{"compound": "Na2InAlSe4", "space_group": "I-4", "method": "rSCAN", "remark": "doubtful: it includes the strain energy of another functional's geometry", "ΔE_f [eV per atom]": -1.1}
{"compound": "NiAs-type PtSn", "method": "LAK", "ΔE_f [eV per atom]": -0.5, "measured": "formation enthalpy = -117.2 kJ/mol (298 K, direct calorimetry)"}
{"compound": "Mg2ZnS3", "space_group": "P-3m1", "method": "PBEsol", "ΔE_f [eV per atom]": -1.2}
{"compound": "ZrPd4Pt4", "space_group": "Cm", "method": "AM05", "remark": "doubtful: it includes the strain energy of another functional's geometry", "ΔE_f [eV per atom]": -0.5}
{"compound": "Cs2NaGaI4", "space_group": "P2/m", "method": "PET-OMat-S (machine-learned potential)", "ΔE_f [eV per atom]": -1.3}
{"compound": "Fe2Co3Ge", "space_group": "P-3m1", "method": "r2SCAN", "ΔE_f [eV per atom]": -0.2}
{"compound": "MgLu2TiO6", "space_group": "R-3", "method": "HSE06", "ΔE_f [eV per atom]": -3.4}
{"compound": "HgGa4P4Te", "space_group": "R3m", "method": "r2SCAN", "ΔE_f [eV per atom]": -0.4}
{"compound": "Ga3Al3As2Sb4", "space_group": "P3m1", "method": "LAK", "remark": "doubtful: it includes the strain energy of another functional's geometry", "ΔE_f [eV per atom]": -0.3}
{"compound": "CaIr2SiGe", "space_group": "I4mm", "method": "SevenNet-l3i5 (machine-learned potential)", "ΔE_f [eV per atom]": -0.8}
{"compound": "ordered InCl0.4Br0.6", "space_group": "C2/m", "method": "rVV10", "remark": "doubtful: it includes the strain energy of another functional's geometry", "ΔE_f [eV per atom]": -0.9}
{"compound": "TaWMoAs3", "space_group": "R3", "method": "PET-OMat-S (machine-learned potential)", "ΔE_f [eV per atom]": -0.2}
{"compound": "ScYTa2O8", "space_group": "P2", "method": "MACE-MPA-0+D3(BJ) (machine-learned potential)", "ΔE_f [eV per atom]": -3.4}
{"compound": "InAlGe2", "space_group": "P4/mmm", "method": "PBEsol", "ΔE_f [eV per atom]": 0.1}
{"compound": "ordered Mg0.5Hg0.5S", "space_group": "C2/m", "method": "r2SCAN-L", "ΔE_f [eV per atom]": -0.8}
{"compound": "CaGeS2", "space_group": "Pm", "method": "SCAN+rVV10", "ΔE_f [eV per atom]": -1.4}
{"compound": "La2Ga3Ge", "space_group": "Pmm2", "method": "PET-MAD-S 1.6 (machine-learned potential)", "ΔE_f [eV per atom]": -0.8}
{"compound": "Hf5Au", "space_group": "Cmmm", "method": "HSE06", "ΔE_f [eV per atom]": -0.1}
{"compound": "LiAgO2", "space_group": "C2/c", "method": "SevenNet-l3i5 (machine-learned potential)", "ΔE_f [eV per atom]": -0.7}
{"compound": "Ni2PtSe6", "space_group": "R-3", "method": "r2SCAN+rVV10", "ΔE_f [eV per atom]": -0.4}
{"compound": "Mg2Y3Sc", "space_group": "P4/mmm", "method": "r2SCAN", "ΔE_f [eV per atom]": -0.1}
{"compound": "Sr3PbO4", "space_group": "Pm-3m", "method": "SevenNet-0 (machine-learned potential)", "ΔE_f [eV per atom]": -2.3}
{"compound": "SrLa2ZrO6", "space_group": "R3", "method": "PBEsol", "ΔE_f [eV per atom]": -3.4}
{"compound": "TiCoPtGa", "space_group": "I-4m2", "method": "r2SCAN", "ΔE_f [eV per atom]": -0.7}
{"compound": "RaS2", "space_group": "C2/c", "method": "r2SCAN+rVV10", "remark": "doubtful: it includes the strain energy of another functional's geometry", "ΔE_f [eV per atom]": -1.7}
{"compound": "Y3SnSb4", "space_group": "Pm-3m", "method": "HSE06", "remark": "doubtful: it includes the strain energy of another functional's geometry", "ΔE_f [eV per atom]": -1.0}
{"compound": "AgInSe2O8", "space_group": "C2/m", "method": "PBEsol", "ΔE_f [eV per atom]": -0.8}
{"compound": "WNi4Cu", "space_group": "F-43m", "method": "r2SCAN", "ΔE_f [eV per atom]": 0.1}
{"compound": "Sc2S2Se", "space_group": "Immm", "method": "rev-vdW-DF2", "ΔE_f [eV per atom]": -2.0}
{"compound": "TePI", "space_group": "P3m1", "method": "rVV10", "ΔE_f [eV per atom]": -0.1}
{"compound": "TaCoCu4", "space_group": "F-43m", "method": "HSE06", "remark": "doubtful: a missing or small moment may come from starting with too little spin, or none", "ΔE_f [eV per atom]": 0.3}
{"compound": "ScNbGe", "space_group": "P4/nmm", "method": "MACE-MPA-0 (machine-learned potential)", "ΔE_f [eV per atom]": -0.7}